Computed values

HSE06 predicts that Al incorporated on the Hg sublattice ($\mathrm{Al_{Hg}}$) (site 1 of 2) in Hg$_3$ZnTe$_4$ [Amm2, No. 38] (site fraction 1/12) has a calculated widest gap near the Fermi level of 0.420 eV and a calculated gap between filled and empty levels of 0.000 eV.
HSE06 predicts that Ge incorporated on the Ti sublattice ($\mathrm{Ge_{Ti}}$) in LiNbO3-type ZnTiO$_3$ (site fraction 1/8) has a calculated widest gap near the Fermi level of 4.375 eV and a calculated gap between filled and empty levels of 4.375 eV. In experiments on undoped ZnTiO3 (R-3), the band gap is 3.06 eV.
DSH predicts that ThCdNAs [R-3m, No. 166] has a calculated widest gap near the Fermi level of 1.159 eV and a calculated gap between filled and empty levels of 1.159 eV.
r2SCAN+D3(BJ)-ATM gives N incorporated on the O sublattice ($\mathrm{N_{O}}$) (site 2 of 2) in a sheet of ScOI (site fraction 1/8) a calculated widest gap near the Fermi level of 2.595 eV and a calculated gap between filled and empty levels of 0.000 eV.
rVV10 predicts that neutral W on the Mo site ($\mathrm{W_{Mo}}$) in WMoSe$_4$ [R3m, No. 160] (24-atom simulation cell) has a calculated widest gap near the Fermi level of 0.869 eV and a calculated gap between filled and empty levels of 0.869 eV. As measured, Mo0.5W0.5Se2 (monolayer, P63/mmc) has an optical gap of 1.57 eV (monolayer, 300 K, photoluminescence).
HSE06 gives BeZnSi2P4 [I-4] a calculated widest gap near the Fermi level of 1.990 eV and a calculated gap between filled and empty levels of 1.990 eV.
HSE06 gives Y incorporated on the Ca sublattice ($\mathrm{Y_{Ca}}$) in SrCaGe [P4/nmm, No. 129] (site fraction 1/8) (remark: doubtful) a calculated widest gap near the Fermi level of 0.763 eV.
r2SCAN+D3(BJ)-ATM gives a neutral F vacancy in AsOF [Pna21] (24-atom cell) a calculated widest gap near the Fermi level of 1.645 eV and a calculated gap between filled and empty levels of 1.636 eV.
GGA-PBEsol gives Bi substituting for Ge in BeAg2GeS4 [I-4] (1 in 4) (remark: doubtful: the moment doesn't fit the electron count, so bands are partly filled on this k-mesh) a calculated widest gap near the Fermi level of 0.921 eV and a calculated gap between filled and empty levels of 0.000 eV.
DD-PBE0 gives YScN$_2$ [C2/m, No. 12] a calculated widest gap near the Fermi level of 0.717 eV and a calculated gap between filled and empty levels of 0.717 eV.
HISS predicts that monoclinic ZnWO$_4$ has a calculated widest gap near the Fermi level of 5.258 eV and a calculated gap between filled and empty levels of 5.258 eV.
GGA-PBEsol predicts that a neutral vacant O site ($\mathrm{Vac_{O}}$) (next to 2 Hf and 1 Sn) in SrSnHf$_2$O$_6$ [R3, No. 146] (30-atom simulation cell) (remark: doubtful) has a calculated widest gap near the Fermi level of 1.474 eV.
r²SCAN gives Sc$_2$In$_2$GaN$_5$ [R3m, No. 160] a calculated widest gap near the Fermi level of 1.421 eV and a calculated gap between filled and empty levels of 1.421 eV.
HSE06 predicts that ScCu$_2$InO$_4$ [C2/m, No. 12] has a calculated widest gap near the Fermi level of 2.544 eV and a calculated gap between filled and empty levels of 2.544 eV.
HSE06 gives Cd2InAl3O8 [Cm] a calculated widest gap near the Fermi level of 2.814 eV and a calculated gap between filled and empty levels of 2.814 eV.
CAM-B3LYP gives a neutral Ag interstitial in RuAgF6 [R-3] (32-atom cell) (remark: doubtful) a calculated widest gap near the Fermi level of 3.252 eV.
HSE06 predicts that InAl$_3$P$_4$ [R3m, No. 160] has a calculated widest gap near the Fermi level of 1.851 eV and a calculated gap between filled and empty levels of 1.851 eV.
LC-ωPBE predicts that Se incorporated on the Br sublattice ($\mathrm{Se_{Br}}$) (3-fold site) in Cs$_3$Li$_2$Br$_5$ [Cm, No. 8] (site fraction 1/15) (remark: doubtful) has a calculated widest gap near the Fermi level of 7.272 eV.
SCAN gives InGaN$_2$ [R3m, No. 160] a calculated widest gap near the Fermi level of 0.471 eV and a calculated gap between filled and empty levels of 0.471 eV. In experiments on In0.5Ga0.5N (alloy, wurtzite, P63mc), the band gap is 1.75 eV (film, 295 K, optical absorption).
r2SCAN+rVV10+SOC predicts that Pb incorporated on the Ga sublattice ($\mathrm{Pb_{Ga}}$) in RuGa$_2$ [Fddd, No. 70] (site fraction 1/32) has a calculated widest gap near the Fermi level of 0.298 eV and a calculated gap between filled and empty levels of 0.000 eV. As measured, undoped RuGa2 (Fddd) has a band gap of 0.42 eV.
DD-RSH-CAM predicts that Y incorporated on the Lu sublattice ($\mathrm{Y_{Lu}}$) in LaLuO$_3$ [Pnma, No. 62] (site fraction 1/8) has a calculated widest gap near the Fermi level of 7.697 eV and a calculated gap between filled and empty levels of 7.697 eV. In experiments on undoped LaLuO3 (perovskite, Pnma), the optical gap is 5.6 eV.
HSE03 gives neutral Sb on the As site ($\mathrm{Sb_{As}}$) (site 2 of 3) in Al$_7$As$_3$Sb$_4$ [R3m, No. 160] (42-atom simulation cell) a calculated widest gap near the Fermi level of 0.967 eV and a calculated gap between filled and empty levels of 0.967 eV.
r2SCAN+D3(BJ) gives a neutral vacant La site ($\mathrm{Vac_{La}}$) in a sheet of LaH$_2$Cl (72-atom simulation cell) (remark: doubtful: the cell's symmetry or starting geometry may have kept it from a lower structure) a calculated widest gap near the Fermi level of 1.293 eV and a calculated gap between filled and empty levels of 0.000 eV.
HSE06 predicts that neutral In on the Se site ($\mathrm{In_{Se}}$) (site 2 of 3) in a sheet of In$_8$Te$_2$Se$_3$S$_3$ (32-atom simulation cell) (remark: doubtful: the run may have ended in a false, metastable or unconverged electronic or spin state) has a calculated widest gap near the Fermi level of 0.520 eV, a net spin moment of the cell of 0.000 μB and a largest spin moment on one atom of 0.000 μB.